Calculated properties

Fe₂Ga₂Te₅ (C2, monoclinic) was studied in r2SCAN+rVV10, where its largest atomic moment equals 3.19 μB, its magnetisation equals 0.00 T and its lead of parallel spins over the best other order equals -124 meV per magnetic atom.
Within DFT-r2SCAN, ScSiO₃ (P-31m, trigonal) is found to have a density of 3.10 g/cm³, an energy above competing phases of 165 meV/atom and a cohesive energy of 6.60 eV/atom.
Within r2SCAN+U, BaCaCo₄O₇ (Pna2₁, orthorhombic) is found to have a largest atomic moment of 2.77 μB, a magnetisation of 0.13 T and a lead of parallel spins over the best other order of -85 meV per magnetic atom.
Within r2SCAN+rVV10, VSe (P6₃/mmc, hexagonal) is found to have a density of 5.94 g/cm³, an energy above competing phases of -112 meV/atom and a cohesive energy of 4.88 eV/atom.
Within r2SCAN+rVV10, Hg₅GaP₂O (P-1, triclinic) is found to have an energy of formation of -0.40 eV per atom.
Si₅C₂F₁₂ (P-43m, cubic) was studied in rev-vdW-DF2, where its lattice energy equals 98.1 kJ/mol.
Mg₂SiO₄ (Fd-3m, cubic) was studied in DFT-r2SCAN, where its volume equals 9.4 Å³ per atom. Experiment gives it a volume of 9.36 Å³/atom (diffraction).
Ga₃Bi₅ (P2₁/m, monoclinic) was studied in r2SCAN+rVV10, where its net moment equals 0.00 μB per atom.
La₄Co₃Ru (R-3m, rhombohedral) was studied in DFT-r2SCAN, where its net moment equals 0.00 μB per atom.
Within r2SCAN+rVV10, InAlNbSe₅ (C2, monoclinic) is found to have a largest atomic moment of 0.53 μB, a magnetisation of 0.00 T and a lead of parallel spins over the best other order of -5 meV per magnetic atom.
Be₃Zr₂O₇ (P-42₁m, tetragonal) was studied in DFT-r2SCAN, where its shear modulus equals 115 GPa and its Young's modulus equals 289 GPa.
The (001) surface of KMgSb (P4/nmm) was studied in DFT-r2SCAN, where its ionization potential equals 2.36 eV.
TiSbCO₅ (Cmce, orthorhombic) was studied in r2SCAN+U+rVV10, where its density equals 3.93 g/cm³ and its energy above competing phases equals 85 meV/atom.
Within DFT-r2SCAN, Na₂OsF₇ (Pnma, orthorhombic) is found to have an energy of formation of -2.40 eV per atom.
Te₂S₃ (P3₂21, trigonal) was studied in r2SCAN+rVV10, where its net moment equals 0.00 μB per atom.
RhInSb₂ (Cmce, orthorhombic) was studied in r2SCAN+rVV10, where its density equals 8.75 g/cm³, its energy above competing phases equals 153 meV/atom, its cohesive energy equals 3.79 eV/atom and its states at Fermi level equals 0.31 per eV per atom.
Within DFT-r2SCAN, the (11-1) surface of Sr4Y4Mn2Fe3Zr3O24 (Cc) is found to have a surface energy of 1.29 J/m².
Pb₂Fe₂O₅ (Pbcn, orthorhombic) was studied in DFT-r2SCAN, where its volume equals 18.9 Å³ per atom.
Within DFT-PBEsol, Ca₂FeRh₄B₄ (Fmmm, orthorhombic) is found to have a density of 6.94 g/cm³, an energy above competing phases of 49 meV/atom and a states at Fermi level of 0.31 per eV per atom.
The (1 0 7) surface plane of Ba₃Mn₂As₂Te₂ (I4/mmm, tetragonal) was studied in r2SCAN+rVV10, where its ionization potential equals 3.68 eV.
GeTa₂Te₆ (P-1, triclinic) was studied in r2SCAN+rVV10, where its energy of formation equals -0.30 eV per atom.
Ba₃Sb₂P₄ (P2₁, monoclinic) was studied in DFT-r2SCAN, where its density equals 4.66 g/cm³, its energy above competing phases equals 46 meV/atom and its cohesive energy equals 3.68 eV/atom.
Within DFT-r2SCAN, Ga₂SiO₅ (P2₁/c, monoclinic) is found to have a volume of 10.5 Å³ per atom.
Co₂MnO₅(OH) (Pmn2₁, orthorhombic) was studied in DFT-r2SCAN, where its bulk modulus equals 222 GPa.